Calculated properties

In experiments on BF4Rb (Pnma), the volume is 15.61 Å³/atom (diffraction). Calculations on BF₄Rb (P4/nbm) with DFT (r2SCAN) yield a volume of 15 Å³/atom.

With hybrid DFT (HSE06), we obtain for AsCu₂Rb (I4₁/amd) a formation energy of -0.2 eV/atom.

As measured, Cr2NiO4 (Fd-3m) has a saturation moment per atom of 0.043 μB (spinel). As measured, Cr2NiO4 (Fddd) has an ordered moment of 1.83 μB (for Ni, 2 K, neutron powder diffraction). Calculations on Cr₂NiO₄ (Fd3̄m) with DFT (r2SCAN) yield a largest atomic moment of 2.41 μB and a magnetisation of 0.65 T.

In the lab, BaSe (Fm-3m) shows a formation enthalpy of -364 kJ/mol (cubic). Calculations on rock-salt BaSe with HSEsol yield a formation energy of -2.3 eV/atom.

With DFT-PBE, we obtain for CuMg₂Ni (Fm3̄m) a calculated band gap of 0.0 eV.

With DFT (r2SCAN), we obtain for AlZr (P6̄m2) a volume of 19 Å³/atom.

Calculations on BaSiN2 (Cmce) with r2SCAN+rVV10 yield a formation energy of -1.4 eV/atom.

With DFT (r2SCAN), we obtain for tetragonal FeO₆ReSr₂ a formation energy of -2.4 eV/atom.

Calculations on a (110)-oriented surface of CsCl-type AlPd with DFT (r2SCAN) yield a surface energy of 1.3 J/m2.

Calculations on SiW₂ (I4/mcm) with DFT (r2SCAN) yield a shear modulus of 145 GPa and a Young's modulus of 375 GPa.

Calculations on O₇S₂Zn (P2₁) (gap: HSE06, wavelength: 589, thickness: 500) with r2SCAN with independent particles and HSE06's gap yield a spread of the onset of absorption between polarisations of 0.41 eV, an absorption coefficient at 589 nm of 0.00 per μm, a limiting solar efficiency of a film 500 nm thick of 0.0 %, an electronic permittivity by independent particles of 2.54 and a Abbe number of 75.2.

Calculations on F₆MnRb₄ (P4/mmm) with r2SCAN+U yield a largest atomic moment of 4.20 μB, a magnetisation of 0.00 T and a lead of parallel spins over the best other order of -29 meV per magnetic atom.

Calculations on F₆PtRa (R3̄) with r2SCAN+rVV10 yield a formation energy of -2.7 eV/atom.

With DFT (r2SCAN), we obtain for Rb2PdSb2 (Cmcm) a volume of 36 Å³/atom.

With r2SCAN+rVV10, we obtain for CaLi₂Se₄Si (I4̄2m) a density of 3.73 g/cm³, an energy above competing phases of 7 meV/atom and a cohesive energy of 3.96 eV/atom.

Experiment gives Cs2F6Hf (P-3m1) a volume of 19.65 Å³/atom (diffraction). Calculations on Cs₂F₆Hf (P3̄m1) with PBE0 yield a volume of 20 Å³/atom.